Li3Ga2 in R-3m, (0001) surface, 9.2 Å film by MS2 -> workfunction 4.2 eV
Janus SnSSe, isolated sheet, N = 3 layers by LDA (VWN) (remark: doubtful: it includes the strain energy of another functional's geometry) -> cleavage energy 0.2 J/m^2
AlGa7Te4Se4, isolated sheet by PBE0@PBE -> computed bandgap 2.6 eV
Ta3MoCo2(110) surface in Fmm2, d_slab = 8.5 Å by DFT (r2SCAN) (remark: doubtful: it includes the strain energy of another functional's geometry) -> γ_surf 3.1 J/m^2
Y3In3Al2N8 in Cm by DFT (LDA) -> lattice parameter a 21.07 angstrom, b-axis length 3.242 angstrom, c-axis lattice parameter 5.614 angstrom, density 6.762 g/cc, average nearest-neighbor distance 2.218 angstrom, conventional unit-cell parameter β 95.33 deg
HgZnS2 in R3m, (11-20) surface, 4.0 Å film by DFT-PBEsol -> γ_surf 0.3 J/m^2
BiSb3SeTe5 in Cm, (010) surface, 6.4 Å film by PBE+D4 -> workfunction 4.6 eV
Sc2InAlN4 in Pmm2, neutral V_{N} defect (site 1 of 4), 32 atoms per supercell, pure elements as reference by PET-OMat-S (machine-learned potential) -> E_f 2.0 eV
L12 AuCu3(111) surface, d_slab = 8.7 Å by PBE+D3(BJ) (remark: doubtful: it includes the strain energy of another functional's geometry) -> γ_surf 1.8 J/m^2
Al6P2As3Sb in Cm by HSE06@PBE -> computed bandgap 2.1 eV
AgCuMn2Sb2 in P-4m2 by DFT-PBEsol -> lattice parameter a 3.956 angstrom, c-axis lattice parameter 6.753 angstrom
AlFe2Si(110) surface in Fm-3m, d_slab = 5.9 Å by DFT (LDA) (remark: doubtful) -> electronic DOS in a window of about ±0.2 eV centered on the Fermi energy 1.448 states/eV per atom
LaHg2(11-20) surface in P6/mmm, d_slab = 12.5 Å by WC (remark: doubtful: it includes the strain energy of another functional's geometry) -> γ_surf 1.0 J/m^2
KI in Immm, Te_{I} defect, -2.25% (110) epitaxial strain, dopant fraction 1/16 by r2SCAN0 -> computed max. energy gap near E_F 2.870 eV, computed highest occupied to lowest unoccupied eigenvalue gap 2.411 eV, net spin magnetic moment per cell 1 Bohr magnetons, largest local magnetic moment (spin contribution) 0.482 Bohr magnetons; vs experimental value: undoped KI (rocksalt, Fm-3m): band gap = 6.2 eV
diamond cubic Si(110) surface, 3.8-Å-thick slab passivated with hydrogen by HSE06@PBE -> computed bandgap 2.9 eV; vs experimental value: bulk Si (crystalline, Fd-3m): band gap = 1.1 eV
ZrO2(100) surface in P4_2/nmc, d_slab = 5.4 Å by PBE0@PBE -> computed bandgap 5.3 eV; vs experimental value: bulk ZrO2 (tetragonal, P42/nmc): band gap = 5.8 eV
In2GaScAl2N6 in Cm by PET-OMAD-S (machine-learned potential) -> bulk modulus B 162 GPa
AuCdSn8(010) surface in C222, d_slab = 5.9 Å by DFT-PBEsol (remark: doubtful) -> electronic DOS in a window of about ±0.2 eV centered on the Fermi energy 0.683 states/eV per atom
WSeTe, neutral W vacancy in a sheet, 36-atom cell by DFT-PBE (remark: doubtful: the moment doesn't fit the electron count, so bands are partly filled on this k-mesh) -> computed max. energy gap near E_F 0.494 eV, computed highest occupied to lowest unoccupied eigenvalue gap 0.000 eV
CsI3(001) surface in Pnma, d_slab = 5.0 Å by DFT-PBE -> computed direct gap E_g,dir 2.038 eV; vs experimental value: bulk CsI3 (Pnma): band gap = 1.79 eV (single crystal)
bcc K(110) surface, d_slab = 7.4 Å by DFT-PBEsol -> electronic DOS in a window of about ±0.2 eV centered on the Fermi energy 0.795 states/eV per atom
Cd5S2Se2Te in Imm2 by Stillinger-Weber (force field) -> V/N 28 A^3/atom
CaNi2Si(10-10) surface in P6_3/mmc, d_slab = 3.4 Å by DFT-PBEsol -> average nearest-neighbor distance 2.398 angstrom, film thickness t from the outermost nuclear positions 2.137 angstrom, minimum nearest-neighbour distance 2.285 angstrom
In3Al2P5 in R3m, (11-20) surface, 4.1 Å film by DFT-PBE -> average nearest-neighbor distance 2.413 angstrom, film thickness t from the outermost nuclear positions 2.716 angstrom, minimum nearest-neighbour distance 2.303 angstrom
HfSnZr2O8, isolated sheet by DFT-PBEsol -> hole effective mass (harmonic mean over directions) 2.177 m_e, alloy formation energy referenced to the corresponding HfZrO4 and SnZrO4 sheets 15.61 meV per atom
Co4AlFe3 in Im-3m by PET-OMat-S (machine-learned potential) -> bulk modulus B 177 GPa
W2Mo(001) surface in I4/mmm, d_slab = 9.4 Å by WC (remark: doubtful: it includes the strain energy of another functional's geometry) -> γ_surf 4.4 J/m^2
In2CO(11-20) surface in P3m1, d_slab = 5.6 Å by DFT-PBE -> γ_surf 0.9 J/m^2
Zr4H7O in P-43m by DFT-PBE -> enthalpy of formation -0.9 eV/atom
Sr2HfNbO6 in P4/mmm by WC -> electronic DOS in a window of about ±0.4 eV centered on the Fermi energy 0.199 states/eV per atom
W(110) surface in Im-3m, d_slab = 11.3 Å by DFT-PBE -> computed bandgap 0.0 eV; vs experimental value: bulk W (Im-3m): band gap = 0 eV (a metal, no gap)
GaAl2Sb3(11-20) surface in P3m1, d_slab = 4.3 Å by SCAN -> computed bandgap 1.5 eV